DFT results

formula, space group, case, theory, remark, result, lab value
Ti2Cr2CN3, Cmm2, uniaxial strain ∥ [001]: +0.5%, DFT-r2SCAN, -, volume 9.4 Å³ per atom, -
AgMnSe2, R3m, -, SCAN, doubtful: it includes the strain energy of another functional's geometry, formation energy -0.42 eV per atom, -
C8H8Br4, P21/c, at 2 gigapascals, PET-OMat-S+D3(BJ) (machine-learned potential), without LO-TO splitting, highest zone-center phonon 3056 cm⁻¹, -
Pb2GeSiP4, I-4, -, DFT-r2SCAN, -, calculated smallest direct gap 0.519 eV, -
SrCrO2, P4/mmm, -, PBE0, -, calculated band gap 2.88 eV, -
Ba2Pt3CuSn4, P-4m2, -, DFT-r2SCAN, -, density of states within about 0.2 eV of the Fermi level 0.474 states/eV per atom, -
NiRhF6, P-31c, -, DFT-PBEsol, -, formation energy -1.58 eV per atom, -
SrCuSF, P4/nmm, -, DFT-r2SCAN, -, calculated smallest direct gap 2.059 eV, band gap = 3.1 eV
Hg3AsCl2Br, Pm, -, v2-sregTM, -, hole mass (harmonic mean over directions) 0.130 m_e, -
Ti5CoSi2, P-4m2, -, MS0, -, density of states within about 0.2 eV of the Fermi level 1.260 states/eV per atom, -
Mg3IrO6, R-3, "+2% equibiaxial strain in (0001), other strain components zero", DFT-r2SCAN, -, "density of states within about 0.4 eV of the Fermi level 0.635 states/eV per atom; energy relative to the unstrained cell 8.592 meV/atom; mean in-plane stress, positive in tension 6.512 GPa", -
Pd2GaPb3, Fmm2, -, DFT-PBEsol, -, density of states within about 0.2 eV of the Fermi level 0.415 states/eV per atom; shear modulus (Hill average) 23.86 GPa; Young's modulus (Hill average) 65.22 GPa; Poisson's ratio (Hill average) 0.367; longitudinal speed of sound in a polycrystal 3.107 km/s; transverse speed of sound in a polycrystal 1.424 km/s, -
Mg2AlSbN4, Pmn21, +1.5% uniaxial strain along [001], DFT-PBEsol, -, electron effective mass 0.22 electron masses, -
MnPd3Ni4, Immm, -, DFT-r2SCAN, -, density of states within about 0.2 eV of the Fermi level 0.835 states/eV per atom; spin polarisation near the Fermi level -74.99 %; largest spin moment on one atom 4.031 μB, -
MgNi4Ga3, R-3m, at 2 gigapascals, DFT-r2SCAN, -, change in volume -1.279 %, -
Hf4TiAl3, Fmmm, "+4.5% equibiaxial strain in (001), other strain components zero", DFT-r2SCAN, -, "density of states within about 0.2 eV of the Fermi level 1.006 states/eV per atom; mean in-plane stress, positive in tension 9.516 GPa", -
Ni3In, P63/mmc, uniaxial strain ∥ [0001]: -2.4%, DFT-HSE06, -, density of states within about 0.2 eV of the Fermi level 0.356 states/eV per atom; spin polarisation near the Fermi level -31.74 %; largest spin moment on one atom 0.660 μB, -
Mn3Pt4Ni, Cmmm, -, SOGGA, doubtful: it includes the strain energy of another functional's geometry, formation energy -0.33 eV per atom, -
ordered GaTe0.5Se0.5, P63mc, -, GW (G₀W₀@r²SCAN), -, calculated band gap 1.54 eV, "GaTe0.5Se0.5 (alloy, monoclinic, C2/m): band gap = 1.8 eV (nanostructure, photoluminescence)"
Zr8V, I4/mmm, "biaxial ε∥ = +3%, (001) plane", DFT-PBEsol, doubtful, energy relative to the unstrained cell 12.29 meV/atom, -
6R-TaSe2, R3m, -0.5% biaxial strain in the (0001) plane, rVV10, -, volume 22.5 Å³ per atom, unstrained TaSe2 (P63/mmc): volume = 21.58 Å³/atom (diffraction)
Na2Ba2UO2S4, P-1, -, DFT-r2SCAN, -, lattice constant a 6.394 Å; lattice constant b 6.743 Å; lattice constant c 6.793 Å; density 4.636 g/cm³; mean distance to the nearest neighbour 2.429 Å; shortest distance from Na to its first shell of neighbours 2.392 Å, -
K2CdSiTe4, Fmm2, -, PET-MAD-S 1.6 (machine-learned potential), -, volume 33.0 Å³ per atom, -
ThSi2-type YSi2, I41/amd, "biaxial ε∥ = +1.2%, (001) plane", DFT-PBEsol, -, volume 18.9 Å³ per atom, unstrained YSi2 (P6/mmm): volume = 17.53 Å³/atom (diffraction)